Computed values

| Formula | Symmetry | Functional | Result | measured |
|---|---|---|---|---|
| ZnBeSi2O6 | R-3 | r2SCAN+rVV10 | E_f -2.7 eV/atom | - |
| Ag3Tl7 | P63mc | DFT (r2SCAN) | net magnetic moment μ 0.0 Bohr magnetons per atom | - |
| BaSrAl₄ | F-43m, no. 216 | DFT-PBE | theoretical bandgap 0.0 eV | - |
| KCo₂As₂ | I4/mmm, no. 139 | phonons alone in r2SCAN, at 300 K | electron λ_mfp (300 K, r2SCAN) 10.8 nm | - |
| TlVO₂F₂ | Pbcm, no. 57 | at 0 K, the Pockels tensor | largest clamped electro-optic coefficient 0.00 pm/V; n³r^S/ε in the optimum orientation (ε ∥ applied field) 0.00 pm/V; maximum clamped electro-optic figure of merit n³r 0.00 pm/V | - |
| ZrSBr | Pmmn | r2SCAN+rVV10 | E_f -1.8 eV/atom | - |
| Sc₆Ru₇Al₁₆ | Fm-3m, no. 225 | DFT (r2SCAN) | ρ_calc 5.01 g cm⁻³; formation energy ΔEcp relative to the most competing phases 11 meV per atom; atomization energy per atom 5.05 eV/atom; DOS at the Fermi level 0.59 per eV per atom | - |
| Ca₂CdSb₂ | Cmc2₁, no. 36 | hybrid DFT (HSE06) | net magnetic moment μ 0.0 Bohr magnetons per atom | - |
| Rb₂PbF₆ | P31c, no. 159 | DFT (r2SCAN) | largest squared coupling factor of the longitudinal thickness mode 4.0 %; maximum longitudinal piezoelectric stress coefficient 0.26 C m⁻²; maximum effective transverse piezoelectric coefficient e31,f 0.09 C m⁻²; max. harvester FoM e31,f²/ε 0.1 GPa; maximum thickness-shear electromechanical coupling coefficient k² 1.5 % | - |
| Hg₃SnF₆ | Pa-3, no. 205 | an independent-particle absorption spectrum (r2SCAN, shifted to HSE06's gap) | birefringence (λ = 589 nm) 0.000 | - |
| KZnSb | Pnma, no. 62 | HSE06+D3 | cell volume per atom 25 Å³/atom | KZnSb (P63/mmc): volume 31.24 Å³/atom (diffraction) |
| Co₂AlSi₂ | P-3m1, no. 164 | r2SCAN+rVV10 | E_f -0.5 eV/atom | - |